First-principles data

| compound | space group | case | method | volume per atom [Å3/atom] | expt. |
|---|---|---|---|---|---|
| B2 CdSc | - | - | PBEsol | 21.2 | - |
| KCuMoN2 | P-4m2 | -0.5% uniaxial strain along [100] | vdW-DF2 | 17.7 | - |
| Ni2AsSb | P-6m2 | +1.5% uniaxial strain along [11-20] | PBEsol | 15.5 | - |
| VTaK₂O₆ | No. 38 | - | PBEsol | 12.3 | - |
| RhTe | P63/mmc | - | PBE | 21.1 | volume = 19.51 Å³/atom (diffraction) |
| Al₈TaTi₃ | No. 44 | (010) plane strained biaxially by +1% | PET-OMat-S (machine-learned potential) | 16.2 | - |
| Ni₆FeMn | No. 123 | (001) plane strained biaxially by -0.8% | MACE-MPA-0 (machine-learned potential) | 11.2 | - |
| SnCd₃Sc₂O₈ | No. 8 | - | SevenNet-0 (machine-learned potential) | 14.4 | - |